First-principles data

Task: estimate the M08-SO result for the cesium potassium indium fluoride Cs2KInF4 (#8).
Answer: calculated band gap Eg 5.96 eV

Task: estimate the GLLB-SC result for BaNa2GeSSe3 (#8) (+2% (001) biaxial strain).
Answer: harmonic mean of the directional hole effective masses 1.209 m_0

Task: estimate the r²SCAN result for intermetallic Ru5CoNi2 (#139) (under 16 GPa pressure).
Answer: a 5.147 angstrom, c-axis lattice parameter 7.221 angstrom, density ρ 11.84 g/cm3, mean nearest-neighbour distance 2.563 angstrom, minimum first-shell coordination distance d_min of Ni 2.563 angstrom and longest Ni bond length in the first coordination shell 2.573 angstrom

Q: What does vdW-DF2 give for ordered Sn0.25Ge0.75P (#166)?
A: The calculated band gap Eg is 0.00 eV.

Q: What does HSE06 give for pyrite-type GeN2 (-3% uniaxial deformation along [111], cell otherwise fixed)?
A: The calculated minimum direct band gap is 4.962 eV, the median optical excitation energy is 10.74 eV, the elastic strain energy is 17.05 meV per atom and the uniaxial stress (+ tensile, − compressive) is -21.51 GPa.

Q: What does GGA-PBEsol give for the sodium tantalum vanadium sulfide Na2TaVS4 (#187)?
A: The onset of the high-absorption region (α ≥ 10/μm) is 1.337 eV, the reflectance (589 nm) is 37.70 %, the refractive index n (λ = 589 nm) is 2.757, the optical constant k at λ = 589 nm is 1.894, the refractive index n (λ = 193 nm) is 2.142 and the optical constant k at λ = 193 nm is 1.694.

Q: What does r2SCAN+rVV10 give for the tungsten sulfide WS2 (#205)?
A: The bulk elastic modulus is 161 GPa.
Experimentally, WS2 (P63/mmc) has a bulk modulus of 61 GPa.

Q: What does r²SCAN give for the gold gallium germanide Au2GaGe2 (#36) (lattice fixed to that of Au2GaSn2)?
A: The calculated band gap Eg is 0.00 eV.

Q: What does GGA-PBEsol give for D03 Fe3Al (-1.2% strain applied along the [111] axis)?
A: The orbital part of the moment on the most strongly magnetic element is 0.052 Bohr magnetons, the elastic strain energy is 2.040 meV per atom and the uniaxial stress (+ tensile, − compressive) is -4.542 GPa.

Q: What does GGA-PBEsol give for CuZr (Pm-3m)?
A: The DOS near EF (about ±0.2 eV) is 1.365 states/eV per atom and the Fermi-surface average of vF is 2.978 10⁵ m/s.

Q: What does GGA-PBEsol give for Ba4SbO6 (#167)?
A: The formation energy from the elements is -2.34 eV/atom.

Q: What does GGA-PBEsol give for the gold antimonide AuSb2 (#225)?
A: The cell volume per atom is 25.9 Å3/atom.
Experimentally, it has a volume of 24.57 Å³/atom (diffraction).

Task: estimate the r²SCAN result for the barium tin oxide BaSn2O3 (#15) (remark: doubtful).
Answer: conduction-band effective mass 0.59 m_0

Task: estimate the vdW-DF-cx result for intermetallic Rh4NiCu (#156).
Answer: DOS near EF (about ±0.2 eV) 1.508 states/eV per atom, degree of spin polarisation around EF -8.29 % and highest spin moment of any atom 0.742 Bohr magnetons

Q: What does HSE06 give for a nanosheet of ordered W0.5Mo0.5O3 (remark: doubtful)?
A: The ionization potential is 9.29 eV.

Task: estimate the HSE06 result for WRu4NiAl2 (R-3m) (+2.4% biaxial strain in the (10-10) plane, other dimensions held).
Answer: calculated band gap Eg 0.00 eV

Task: estimate the GGA-PBEsol result for intermetallic HfZr4Zn (#123).
Answer: a 3.134 angstrom, c-axis lattice parameter 12.67 angstrom, density ρ 8.123 g/cm3 and mean nearest-neighbour distance 3.007 angstrom

Task: estimate the HSE03 result for RbSeO2F (#11) (biaxially strained by +1.6% in the (001) plane, cell otherwise fixed).
Answer: calculated band gap Eg 4.96 eV

Task: estimate the r²SCAN result for the strontium zirconium titanium oxide Sr4Zr3TiO12 (#123) (under 2 GPa pressure).
Answer: conduction-band effective mass 0.76 m_0

Q: What does rev-vdW-DF2 give for the tungsten chromium oxide W3CrO12 (#8) (remark: doubtful: the cells may differ in a second way, such as a distortion that only some of them made, so their differences needn't come from the stated change)?
A: The conduction-band effective mass is 0.86 m_0.

Q: What does GGA-PBEsol give for HfSiC2 (#156)?
A: The cell volume per atom is 13.0 Å3/atom.

Q: What does HSE03 give for intermetallic V6NiPd (#200)?
A: The calculated band gap Eg is 0.00 eV.

Task: estimate the HSE06 result for KMg4PAs2 (#123) (remark: without LO-TO splitting).
Answer: highest-frequency Γ mode without LO–TO splitting 328 cm⁻¹

Q: What does rVV10 give for C6H21BN3P (Cc)?
A: The a is 12.85 angstrom, the unit cell dimension b is 10.83 angstrom, the c-axis lattice parameter is 7.557 angstrom, the density ρ is 1.131 g/cm3, the mean nearest-neighbour distance is 1.166 angstrom and the β (conventional cell) is 98.58 deg.
In experiments on C6H21BN3P (Cc), a = 12.996, b = 11.174, c = 7.679 Å (single crystal, 158 K, single-crystal X-ray diffraction, on the paper's own axes).

Q: What does HSE06+D3 give for CBrN (#129) (under 1 GPa pressure)?
A: The calculated minimum direct band gap is 6.797 eV.

Task: estimate the r2SCAN+rVV10 result for C14H12Ag2F6N4O4 (#2).
Answer: calculated band gap Eg 2.97 eV

Q: What does r2SCAN+D3(BJ) give for Br (I4/mmm)?
A: The DOS near EF (about ±0.2 eV) is 0.413 states/eV per atom and the Fermi-surface average of vF is 13.24 10⁵ m/s.

Task: estimate the GGA-PBEsol result for Ba2MnSeO6 (P4/mmm) (on the lattice of Ba2MnTeO6).
Answer: DOS near EF (about ±0.2 eV) 0.195 states/eV per atom, degree of spin polarisation around EF 72.56 % and highest spin moment of any atom 2.831 Bohr magnetons

Q: What does HSE06+D3(BJ) give for C7H11NO5 (#2) (+2% strain applied along the [010] axis) (remark: doubtful)?
A: The harmonic mean of the directional hole effective masses is 6.693 m_0.

Q: What does MACE-MPA-0 (machine-learned potential) give for intermetallic YCoNi3Sn6 (#8) (-1% (001) biaxial strain)?
A: The cell volume per atom is 19.4 Å3/atom.

Task: estimate the LDA result for Sr2GeO4 (#139) (remark: doubtful: it includes the strain energy of another functional's geometry).
Answer: formation energy from the elements -2.86 eV/atom

Task: estimate the GGA-PBEsol result for intermetallic Au7Ag (#225).
Answer: DOS near EF (about ±0.2 eV) 0.309 states/eV per atom